SrMgAl4 in P6/mmm, on the lattice of SrMgGa4 by DFT-HSE06 => theoretical band gap 0.00 eV
CsK2I3 in #164 by evGW@r2SCAN => theoretical band gap 7.09 eV
PdO2F5 in #1, at 1.5 gigapascals by rev-vdW-DF2 => theoretical band gap 0.00 eV
Cr4C3O in #65 by HSEsol => theoretical band gap 0.00 eV
Hf3AlN2 in #71 by DFT-HSE06 => theoretical band gap 0.00 eV
CdH2 in Pbcn by DFT-PBEsol => theoretical band gap 0.70 eV
orthorhombic tin monosulfide in #62 by DFT-HSE06 => theoretical band gap 1.45 eV; vs observed: band gap 1.16 eV (orthorhombic (GeS-type, Pnma), single crystal, 20 K, x-polarised optical absorption)
ordered In0.8Ga0.2N in #119 by OFR2 => theoretical band gap 0.00 eV; vs observed: In0.8Ga0.2N (alloy, P63mc): band gap 0.98 eV (film, 10 K, photoluminescence)
LaLiCu2Ni2 in #164, +2% (10-10) biaxial strain by DFT-HSE06 => theoretical band gap 0.00 eV
CdSbO2F in P21/m by DD-r2SCANH => theoretical band gap 3.81 eV
Sr2Ta2O7 in Cmc21, +1.5% uniaxial strain along [010] by DFT-PBEsol => theoretical band gap 2.86 eV; vs observed: unstrained Sr2Ta2O7 (Cmcm): band gap 4.6 eV
Sc2YAlO6 in #148 by DFT-HSE06 => theoretical band gap 6.10 eV
C14H24Sn2 in #12 by HSE06+D3 => theoretical band gap 5.71 eV
Cd4Mg3S2Se5 in R3m, -1.2% biaxial strain in the (11-20) plane by DFT-r2SCAN => theoretical band gap 0.51 eV
Au9CuAg2 in #65, at 8 gigapascals by DFT-HSE06 => theoretical band gap 0.00 eV
europium oxybromide in #129 by HSE06+D3(BJ) (remark: doubtful) => theoretical band gap 2.25 eV
C4O2Se4 in #14, lattice fixed to that of C4O2S4 by B3LYP => theoretical band gap 3.76 eV
Ti2ZrSe4Te2 in P-3m1 by HSE06+D3(BJ) => theoretical band gap 0.00 eV
ordered Hf2Ta0.5Nb0.5Se3Te3 in #1 by DFT-HSE06 => theoretical band gap 0.00 eV
C5H4N2O3Te2 in P-1 by HSE06+D3(BJ) => theoretical band gap 2.69 eV
Nb3Co2Cu in #123 by BEEF-vdW => theoretical band gap 0.00 eV
InGa7Te2Se6 in P3m1, +2.4% biaxial strain in the (0001) plane, other dimensions held by HSE06+D3 => theoretical band gap 0.83 eV
V3Re3Sb2 in #155 by DFT-HSE06 => theoretical band gap 0.00 eV
La4PtSeS2 in #10 by r2SCAN+SOC => theoretical band gap 0.00 eV